Calculated properties

- delafossite CuAlO₂ (R3̄m, #166): LDA elastic constant C33 636.9 GPa, elastic constant C44 39.94 GPa, Poisson's ratio (Hill average) 0.309, longitudinal speed of sound in a polycrystal 7.743 km/s, transverse speed of sound in a polycrystal 4.068 km/s, elastic Debye temperature 635.5 K
- tetragonal TaNbN (P4/nmm, #129): PBEsol elastic constant C33 412.2 GPa, elastic constant C44 92.32 GPa, Drude plasma energy (mean over directions) 5.371 eV, Drude plasma energy (in the basal plane) 6.241 eV, Drude plasma energy (along c) 2.942 eV, resistivity times mean free path, ρλ (mean over directions) 9.201 10⁻¹⁶ Ω m²
- rhombohedral YTl (R3̄m, #166): PBEsol elastic constant C33 116.3 GPa, elastic constant C44 19.26 GPa, Poisson's ratio (Hill average) 0.347, longitudinal speed of sound in a polycrystal 3.161 km/s, transverse speed of sound in a polycrystal 1.529 km/s, elastic Debye temperature 172.7 K
- LaRh2Si2 (I4/mmm): PBEsol elastic constant C33 189.4 GPa, elastic constant C44 101.9 GPa, Poisson's ratio (Hill average) 0.250, longitudinal speed of sound in a polycrystal 5.766 km/s, transverse speed of sound in a polycrystal 3.328 km/s, elastic Debye temperature 426.7 K [experiment: Debye temperature 330 K]
- B3N2As (I-4m2): PBEsol elastic constant C33 520.3 GPa, elastic constant C44 252.2 GPa, Poisson's ratio (Hill average) 0.161, Vickers hardness (empirical estimate) 33.71 GPa, longitudinal speed of sound in a polycrystal 10.93 km/s, transverse speed of sound in a polycrystal 6.946 km/s
- TiSi3C4 (P-4m2), +2% biaxial strain in the (001) plane: PBEsol elastic constant C33 298.9 GPa, elastic constant C44 92.86 GPa, energy relative to the unstrained cell 9.204 meV/atom, mean in-plane stress, positive in tension 6.740 GPa, Poisson's ratio (Hill average) 0.271, longitudinal speed of sound in a polycrystal 9.832 km/s
- trigonal TiTa₃Al₂C₂ (P3m1, #156): r2SCAN elastic constant C33 336.1 GPa, elastic constant C44 153.4 GPa, Poisson's ratio (Hill average) 0.222, longitudinal speed of sound in a polycrystal 6.136 km/s, transverse speed of sound in a polycrystal 3.667 km/s, elastic Debye temperature 499.7 K
- rhombohedral TiVMoC₂ (R3m, #160): r2SCAN elastic constant C33 463.7 GPa, elastic constant C44 114.8 GPa, Drude plasma energy (mean over directions) 4.237 eV, Drude plasma energy (in the basal plane) 4.212 eV, Drude plasma energy (along c) 4.286 eV, resistivity times mean free path, ρλ (mean over directions) 13.94 10⁻¹⁶ Ω m²
- rhombohedral NaInO₂ (R3̄m, #166): PBEsol elastic constant C33 146.8 GPa, elastic constant C44 44.09 GPa, Poisson's ratio (Hill average) 0.254, longitudinal speed of sound in a polycrystal 5.598 km/s, transverse speed of sound in a polycrystal 3.215 km/s, elastic Debye temperature 459.2 K
- tetragonal BAlN₂ (P4̄m2, #115): PBEsol elastic constant C33 514.3 GPa, elastic constant C44 215.5 GPa, Poisson's ratio (Hill average) 0.225, Vickers hardness (empirical estimate) 27.15 GPa, longitudinal speed of sound in a polycrystal 12.23 km/s, transverse speed of sound in a polycrystal 7.282 km/s
- W2MoN3 (P-6m2): PBEsol elastic constant C33 724.8 GPa, elastic constant C44 105.2 GPa, Drude plasma energy (mean over directions) 7.107 eV, Drude plasma energy (in the basal plane) 7.122 eV, Drude plasma energy (along c) 7.077 eV, resistivity times mean free path, ρλ (mean over directions) 6.145 10⁻¹⁶ Ω m²
- tetragonal LaRhGa₃ (I4mm, #107): PBEsol elastic constant C33 143.3 GPa, elastic constant C44 34.35 GPa, Drude plasma energy (mean over directions) 4.902 eV, Drude plasma energy (in the basal plane) 5.318 eV, Drude plasma energy (along c) 3.941 eV, resistivity times mean free path, ρλ (mean over directions) 11.53 10⁻¹⁶ Ω m²
- Zn2SeTe (P-4m2), -1.2% biaxial strain in the (001) plane: PBEsol elastic constant C33 84.90 GPa, elastic constant C44 34.33 GPa, energy relative to the unstrained cell 2.010 meV/atom, mean in-plane stress, positive in tension -0.862 GPa, Poisson's ratio (Hill average) 0.312, longitudinal speed of sound in a polycrystal 4.100 km/s
- NaBiS2 (R-3m): PBEsol elastic constant C33 60.00 GPa, elastic constant C44 25.65 GPa, Poisson's ratio (Hill average) 0.250, longitudinal speed of sound in a polycrystal 3.891 km/s, transverse speed of sound in a polycrystal 2.245 km/s, elastic Debye temperature 259.3 K
- dhcp La (P63/mmc): PBEsol elastic constant C33 63.03 GPa, elastic constant C44 15.45 GPa, Poisson's ratio (Hill average) 0.221, longitudinal speed of sound in a polycrystal 2.794 km/s, transverse speed of sound in a polycrystal 1.672 km/s, elastic Debye temperature 169.4 K [experiment: Poisson's ratio 0.288 (derived from other measured elastic data), longitudinal speed of sound 2770 m/s (α), transverse speed of sound 1540 m/s (α), Debye temperature 140 K (hexagonal)]
- CaRu2P2 (I4/mmm): PBEsol elastic constant C33 144.5 GPa, elastic constant C44 75.78 GPa, Poisson's ratio (Hill average) 0.208, longitudinal speed of sound in a polycrystal 6.196 km/s, transverse speed of sound in a polycrystal 3.762 km/s, elastic Debye temperature 494.4 K
- tetragonal Cd₃SnSe₄ (P4/mmm, #123): PBEsol elastic constant C33 129.9 GPa, elastic constant C44 23.94 GPa, Poisson's ratio (Hill average) 0.310, longitudinal speed of sound in a polycrystal 3.911 km/s, transverse speed of sound in a polycrystal 2.052 km/s, elastic Debye temperature 239.3 K
- rhombohedral GeTe, 1.5 GPa: PBEsol elastic constant C33 70.50 GPa, elastic constant C44 53.08 GPa, Poisson's ratio (Hill average) 0.204, longitudinal speed of sound in a polycrystal 4.005 km/s, transverse speed of sound in a polycrystal 2.442 km/s, elastic Debye temperature 273.2 K [experiment: GeTe (R3m) at ambient pressure: longitudinal speed of sound 3.3 km/s (polycrystal, resonant ultrasound spectroscopy), transverse speed of sound 1.8 km/s (polycrystal, resonant ultrasound spectroscopy); GeTe (rhombohedral, R3m) at ambient pressure: Poisson's ratio 0.25 (ceramic, 300 K, derived from ultrasonic sound velocities); GeTe (trigonal, distorted NaCl, R3m) at ambient pressure: Debye temperature 205 K (calorimetric, three-dimensional Debye fit, 50 K to room temperature)]
- rhombohedral KScO₂ (R3̄m, #166): LDA elastic constant C33 227.8 GPa, elastic constant C44 55.97 GPa, Poisson's ratio (Hill average) 0.242, longitudinal speed of sound in a polycrystal 7.656 km/s, transverse speed of sound in a polycrystal 4.468 km/s, elastic Debye temperature 629.2 K
- TaCo2Ag (P4/mmm): PBEsol elastic constant C33 316.8 GPa, elastic constant C44 151.3 GPa, Poisson's ratio (Hill average) 0.297, longitudinal speed of sound in a polycrystal 5.407 km/s, transverse speed of sound in a polycrystal 2.904 km/s, elastic Debye temperature 409.4 K
- tetragonal In₂BAsSb₂ (I4̄m2, #119): PBEsol elastic constant C33 98.44 GPa, elastic constant C44 35.81 GPa, Poisson's ratio (Hill average) 0.312, Vickers hardness (empirical estimate) 3.894 GPa, longitudinal speed of sound in a polycrystal 4.013 km/s, transverse speed of sound in a polycrystal 2.099 km/s
- trigonal SrAl₂Si₂ (P3̄m1, #164): PBEsol elastic constant C33 103.5 GPa, elastic constant C44 34.76 GPa, Poisson's ratio (Hill average) 0.242, longitudinal speed of sound in a polycrystal 6.197 km/s, transverse speed of sound in a polycrystal 3.615 km/s, elastic Debye temperature 425.5 K
- tetragonal TiSiC₂ (P4̄m2, #115): PBEsol elastic constant C33 307.7 GPa, elastic constant C44 64.55 GPa, Poisson's ratio (Hill average) 0.333, longitudinal speed of sound in a polycrystal 8.988 km/s, transverse speed of sound in a polycrystal 4.496 km/s, elastic Debye temperature 663.7 K
- wurtzite CdTe (P63mc), at 3 GPa: PBEsol elastic constant C33 84.74 GPa, elastic constant C44 9.77 GPa, Poisson's ratio (Hill average) 0.399, longitudinal speed of sound in a polycrystal 3.386 km/s, transverse speed of sound in a polycrystal 1.386 km/s, elastic Debye temperature 146.9 K [experiment: CdTe (F-43m) at ambient pressure: Poisson's ratio 0.4, Debye temperature 160.8 K (from elastic constants, limit T to 0 K); CdTe (zincblende, F-43m) at ambient pressure: longitudinal speed of sound 3.35 km/s, transverse speed of sound 1.7 km/s (300 K)]